Computed values

* Ca2LaScCu2Se6 in Pm, No. 6: HSE average volume per atom 24.2 Å3/atom
* SiO2 in P21: GGA-PBEsol average volume per atom 15.4 Å3/atom [experiment: SiO2 (P3121): volume 12.58 Å³/atom (diffraction)]